Calculated properties

Crystal, Symmetry, System, Functional, Remark, Result, expt.
Cd2BaRb2O4, "C2/m, monoclinic", -, PBEsol, without LO-TO splitting, highest zone-center phonon 484 cm⁻¹, -
ordered Sc0.5Al0.5N, "R3m, rhombohedral", uniaxial strain ∥ [0001]: +3%, LDA, -, calculated smallest direct gap 3.048 eV, -
dimanganese boride (Mn2B), "I4/mcm, tetragonal", -, HSE06, without LO-TO splitting, highest zone-center phonon 634 cm⁻¹, -
RhAg4, I4/m, -2.4% uniaxial strain along [001], MS0, -, calculated band gap 0.00 eV, -
Al4GaRhSc, "P4/mmm, tetragonal", -, HSE06, -, density of states within about 0.2 eV of the Fermi level 0.224 states/eV per atom; shear modulus (Hill average) 66.96 GPa; Young's modulus (Hill average) 166.5 GPa; elastic constant C11 219.3 GPa; elastic constant C12 40.09 GPa; elastic constant C13 62.21 GPa, -
K3O4Cl, I4/mmm, -, r2SCAN, without LO-TO splitting, highest zone-center phonon 1221 cm⁻¹, -
PdKNa2Cl5F, "Cm, monoclinic", -, r2SCAN, -, volume 23.9 Å³ per atom, -
GeSSe, "P3m1, trigonal", lattice parameters set to HfSSe values, HSE06+D3(BJ), -, calculated band gap 0.72 eV, -
Ba2SiO4, I4/mmm, -, rMS-RPBEl, -, volume 14.4 Å³ per atom, Ba2SiO4 (Pnma): volume 15.84 Å³/atom (diffraction)
Ga2Fe2YC, "P4/mmm, tetragonal", (001)-plane biaxial strain: +1.5%, HSE06, -, volume 13.6 Å³ per atom, -
InCu4Mn, "F-43m, cubic", uniaxial strain ∥ [110]: +1%, PBEsol, -, lowest optical phonon at the zone centre (negative if imaginary) 77.14 cm⁻¹, -
CaRh2GeP, I4mm, -, PBEsol, -, bulk modulus 129 GPa, -
V3WS8, "P-6m2, hexagonal", lattice parameters set to WMo3S8 values, HSE06+D3(BJ), -, largest spin moment on one atom 1.024 μB, -
magnesium aluminate spinel, "Fd-3m, cubic", uniaxial strain ∥ [111]: -1.2%, HSE06, -, calculated band gap 7.19 eV, -
PtIrCaO6, "P312, trigonal", -, r2SCAN, -, magnetic moment 0.33 μB per atom, -
MnTi7Ge4, "C2/m, monoclinic", (001)-plane biaxial strain: +0.8%, HSE06, -, volume 15.5 Å³ per atom, -
Ti2Te, "P63/mmc, hexagonal", lattice parameters set to Pt2Te values, r2SCAN+rVV10, -, magnetic moment 0.69 μB per atom, -
Al2SSe2, "I41md, tetragonal", lattice parameters set to Ga2SSe2 values, r2SCAN, -, mean distance to the nearest neighbour 2.292 Å; mean distance from the Al site to its 4 nearest neighbours 2.382 Å, -
α-Ta2C, P-3m1, +3.6% shear strain between [11-20] and [1-100], MACE-MPA-0 (machine-learned potential), without LO-TO splitting, highest zone-center phonon 592 cm⁻¹, -
SrKCO3F, "P-6m2, hexagonal", (0001)-plane biaxial strain: -2%, PBEsol, -, volume 15.4 Å³ per atom, "unstrained SrKCO3F (P-6m2): volume 16.07 Å³/atom (293 K, diffraction)"
Ni2Cu3Al3, P-62m, -, r2SCAN, -, volume 12.3 Å³ per atom, -
titanium orthosilicate (TiSiO4), "Cmmm, orthorhombic", -, N12, -, volume 8.9 Å³ per atom, -
ZnCa2NSb, "P4/mmm, tetragonal", -, PET-MAD-S 1.6 (machine-learned potential), -, shear modulus (Hill average) 50.24 GPa; Young's modulus (Hill average) 120.4 GPa; elastic constant C11 124.5 GPa; elastic constant C12 19.99 GPa; elastic constant C13 47.23 GPa; elastic constant C33 123.4 GPa, -
Cd8S6SeTe, "R3m, rhombohedral", uniaxial strain ∥ [0001]: -2%, Stillinger-Weber (force field), without LO-TO splitting, highest zone-center phonon 377 cm⁻¹, -
NbB, Pnma, -, LAK, -, density of states within about 0.2 eV of the Fermi level 0.207 states/eV per atom, -
Zr2VN3, Amm2, -, SevenNet-0 (machine-learned potential), without LO-TO splitting, highest zone-center phonon 522 cm⁻¹, -
Ta4Co7Rh, P-1, -, PBEsol, -, density 13.53 g/cm³; mean distance to the nearest neighbour 2.512 Å; lattice constant a 4.447 Å; lattice constant b 6.039 Å; lattice constant c 6.381 Å; mean distance from Rh to its 12 nearest neighbours 2.619 Å, -
rock salt magnesium telluride, -, at 2 GPa, PBEsol, -, calculated smallest direct gap 2.370 eV, "MgTe (zincblende, F-43m) at ambient pressure: band gap 3.4 eV (direct, low temperature)"
strontium pyroniobate (Sr2Nb2O7), "C2/m, monoclinic", -, PBEsol, -, shear modulus (Hill average) 23.43 GPa; Young's modulus (Hill average) 64.28 GPa; Poisson's ratio (Hill average) 0.371; longitudinal speed of sound in a polycrystal 5.309 km/s; transverse speed of sound in a polycrystal 2.400 km/s; elastic Debye temperature 310.0 K, -
IrSbTe, "P213, cubic", -, PBEsol, -, lowest optical phonon at the zone centre (negative if imaginary) 90.75 cm⁻¹; mean lattice thermal conductivity at 300 K 19.04 W/(m K); mean lattice thermal conductivity at 300 K with a single isotope of each element 19.65 W/(m K), -
ordered Sc0.5Ga0.5N, "R-3m, rhombohedral", uniaxial strain ∥ [0001]: +1%, PET-OMat-S+D3(BJ) (machine-learned potential), -, "energy relative to the unstrained cell 1.152 meV/atom; uniaxial stress, positive in tension 3.504 GPa", -
GaSr2BaO, "P4/mmm, tetragonal", -, PBEsol, -, formation energy -1.24 eV per atom, -